HSE06 gives Ag3CuHg2S8Si2 [P1, no. 1] (P = 1.5 GPa) a computed band gap E_g of 1.75 eV. PBEsol gives Ga2Mg3O6 [R3m, no. 160] a computed smallest direct gap of 2.606 eV. PBEsol predicts that Co4Pt5Cd [P4/mmm] has a lowest ω_opt(Γ) (< 0 if imaginary) of 40.42 cm-1. r2SCAN+D3(BJ) gives As3SbSe2Te4 [Pm, no. 6] an optical absorption threshold at 10 per micron of 0.922 eV, a R(589 nm) of 67.97 %, a real refractive index (589 nm) of 5.842, a real refractive index (193 nm) of 0.897 and an extinction coefficient k at 193 nm of 1.317. LAK gives Ag2CoSc3 [P4/mmm, no. 123] (+1.5% (001) biaxial strain) a net magnetic moment μ of 0.08 μ_B/atom. rMGGAC gives MgNi4Si3Y2 [P-4m2, no. 115] (+1% (110) biaxial strain) (remark: doubtful: the run may have ended in a false, metastable or unconverged electronic or spin state) an electronic density of states near the Fermi level (within about 0.2 eV) of 0.601 states/eV per atom. PBEsol+DMFT predicts that Co3SnY3 [Cmcm, no. 63] has a long-time d-shell moment in the paramagnet (maximum over sites) of 0.380 μ_B, a max. d-shell μ_inst of 1.495 μ_B and a mass enhancement m*/m of 1.469. r2SCAN+rVV10 gives a sheet of PtSeTe an ionization potential of 5.59 eV. vdW-DF predicts that 1T-niobium disulfide [P-3m1, no. 164] (+1% axial strain in the [11-20] direction) has an electronic density of states near the Fermi level (within about 0.2 eV) of 0.648 states/eV per atom and an average Fermi velocity of 4.188 10⁵ m/s. HSE06 predicts that YRh2GaPb [P4/nmm] (remark: doubtful: it relaxed to a cell whose proportions differ from the given one's by over 8%) has a computed band gap E_g of 0.00 eV. PET-OMat-S (machine-learned potential) gives Fe4CoPdMn2 [I4/mmm] a formation energy from the elements of 0.07 eV/atom. r²SCAN predicts that CoPt3 [Pm-3m] has a lattice constant a of 3.870 Å, a theoretical density of 18.45 g/cm3 and a ⟨d_NN⟩ of 2.737 Å. Experimentally, it has a = 3.831 Å (ordered Cu3Au type). HSE06 predicts that Ti2ZnZr2 [Cmmm, no. 65] has a formation energy from the elements of -0.02 eV/atom. r²SCAN gives Al2CoLu [Cmcm, no. 63] a formation energy from the elements of -0.52 eV/atom. r²SCAN predicts that LaN2OTa [Fmmm, no. 69] has a longest O bond length in the first coordination shell of 2.039 Å. rVV10 gives α-krypton difluoride (P = 4 GPa) a m_e* of 0.83 m_0. r²SCAN predicts that Al2Hg5 [C2/c, no. 15] has a theoretical density of 10.80 g/cm3, a ⟨d_NN⟩ of 2.726 Å, a lattice constant a of 17.27 Å, a lattice constant b of 6.242 Å, a c of 6.211 Å and a conventional-cell β of 103.8 deg. PBEsol gives BiCsInK [R3m, no. 160] (P = 0.5 GPa) a m_e* of 0.43 m_0. r2SCAN+D3(BJ) predicts that NICl6 [P-421m] has a computed smallest direct gap of 1.571 eV. PBEsol predicts that Ge2Nb3 [P4/mbm, no. 127] has a formation energy from the elements of -0.50 eV/atom. r²SCAN predicts that B6O [R-3m] has a volume per atom of 7.3 Å³/atom. When it is measured, the volume is 7.37 Å³/atom (diffraction). TPSS gives NiAs-type aluminum arsenide (+2% strain along the [0001] axis, no transverse cell relaxation) an electronic density of states near the Fermi level (within about 0.2 eV) of 0.235 states/eV per atom, an average Fermi velocity of 5.841 10⁵ m/s, an E_strain of 2.990 meV atom⁻¹ and a stress along the uniaxial loading direction (positive for tension) of 2.923 GPa. PBEsol gives Fe5B2Si [I4/mcm] a net magnetic moment μ of 1.01 μ_B/atom. In the lab, it shows a net moment of 1.13 μB/atom (at 5 K, from the magnetisation in 5 T, on a polycrystal). PBEsol gives Li3S3TeV [R3m, no. 160] a formation energy from the elements of -0.96 eV/atom.